Within PET-OMAD-S (machine-learned potential), tetragonal InAl4P5 in #82 (remark: without LO-TO splitting) is found to have a maximum zone-center phonon frequency (no LO-TO splitting) of 431 cm-1.

Tl2HgSiSe4 in I-42m (-1.5% biaxial strain in the (100) plane) was studied in r²SCAN (remark: without LO-TO splitting), where its maximum zone-center phonon frequency (no LO-TO splitting) equals 396 cm-1.

Within PBEsol, orthorhombic Ag2PbS3 in #36 (on the lattice of Ag2GeS3) (remark: without LO-TO splitting) is found to have a maximum zone-center phonon frequency (no LO-TO splitting) of 204 cm-1.

Within r²SCAN, B1 InN (-2.4% biaxial strain in the (110) plane) (remark: without LO-TO splitting) is found to have a maximum zone-center phonon frequency (no LO-TO splitting) of 369 cm-1. When InN (F-43m) is measured, the highest zone-centre phonon is 457 cm⁻¹ (film, Raman scattering).

tetragonal Ga7PBi6 in #119 was studied in MACE-MPA-0 (machine-learned potential) (remark: without LO-TO splitting), where its maximum zone-center phonon frequency (no LO-TO splitting) equals 269 cm-1.

Within SevenNet-0 (machine-learned potential), orthorhombic Mo2PtRh in #25 (remark: without LO-TO splitting) is found to have a maximum zone-center phonon frequency (no LO-TO splitting) of 169 cm-1.

Within PBEsol, orthorhombic CuPSe in #31 (remark: without LO-TO splitting) is found to have a maximum zone-center phonon frequency (no LO-TO splitting) of 363 cm-1.

Within PBEsol, Y5SbAs4 in Immm (remark: without LO-TO splitting) is found to have a maximum zone-center phonon frequency (no LO-TO splitting) of 226 cm-1.

orthorhombic Mg6La4LiAg in #42 was studied in PBEsol (remark: without LO-TO splitting), where its maximum zone-center phonon frequency (no LO-TO splitting) equals 312 cm-1.

Within PBEsol, hexagonal Zr3Ir2PdAl3 in #189 (remark: without LO-TO splitting) is found to have a maximum zone-center phonon frequency (no LO-TO splitting) of 330 cm-1.

orthorhombic SnSi3 in #44 (+0.8% uniaxial strain along [001]) was studied in HSE06 (remark: without LO-TO splitting), where its maximum zone-center phonon frequency (no LO-TO splitting) equals 476 cm-1.

orthorhombic Ca2RuIrGaSi in #25 (+6.75% shear strain between [010] and [100]) was studied in r²SCAN (remark: without LO-TO splitting), where its maximum zone-center phonon frequency (no LO-TO splitting) equals 364 cm-1.

orthorhombic NaBO2 in #36 (+3% uniaxial strain along [010], other dimensions held) was studied in HSE06 (remark: without LO-TO splitting), where its maximum zone-center phonon frequency (no LO-TO splitting) equals 1467 cm-1.

Within PBEsol, rhombohedral RbSe3Br in #160 (remark: without LO-TO splitting) is found to have a maximum zone-center phonon frequency (no LO-TO splitting) of 288 cm-1.

monoclinic Ba4Zn2SbAsBi2 in #8 was studied in r²SCAN (remark: without LO-TO splitting), where its maximum zone-center phonon frequency (no LO-TO splitting) equals 210 cm-1.

Within r²SCAN, tetragonal BiVO4 in #88 (on the lattice of YVO4) (remark: without LO-TO splitting) is found to have a maximum zone-center phonon frequency (no LO-TO splitting) of 854 cm-1. As measured, unstrained BiVO4 (C2/c) has a highest zone-centre phonon of 831 cm⁻¹ (295 K, Raman scattering).

Within PBEsol, tetragonal BeZn3Te4 in #121 (+1% biaxial strain in the (001) plane) (remark: without LO-TO splitting) is found to have a maximum zone-center phonon frequency (no LO-TO splitting) of 436 cm-1.

Within SevenNet-l3i5 (machine-learned potential), Au2Ga2Te3Se in C2 (remark: without LO-TO splitting) is found to have a maximum zone-center phonon frequency (no LO-TO splitting) of 185 cm-1.

Within r²SCAN, trigonal MgHg3S4 in #156 (+6.75% shear strain between [1-100] and [0001]) (remark: without LO-TO splitting) is found to have a maximum zone-center phonon frequency (no LO-TO splitting) of 345 cm-1.

hexagonal Ti2MoCu6 in #191 was studied in PET-MAD-S 1.6 (machine-learned potential) (remark: without LO-TO splitting), where its maximum zone-center phonon frequency (no LO-TO splitting) equals 265 cm-1.

monoclinic TaWAl2 in #6 was studied in r²SCAN (remark: without LO-TO splitting), where its maximum zone-center phonon frequency (no LO-TO splitting) equals 374 cm-1.

Within PET-OMat-S (machine-learned potential), tetragonal Ta3Nb4 in #139 (-1.5% biaxial strain in the (110) plane) (remark: without LO-TO splitting) is found to have a maximum zone-center phonon frequency (no LO-TO splitting) of 199 cm-1.

tetragonal Li2TlPO4 in #121 (-1.5% uniaxial strain along [100]) was studied in HSE06 (remark: without LO-TO splitting), where its maximum zone-center phonon frequency (no LO-TO splitting) equals 1001 cm-1.

Within MACE-MPA-0 (machine-learned potential), tetragonal HfRuVSi2 in #119 (remark: without LO-TO splitting) is found to have a maximum zone-center phonon frequency (no LO-TO splitting) of 483 cm-1.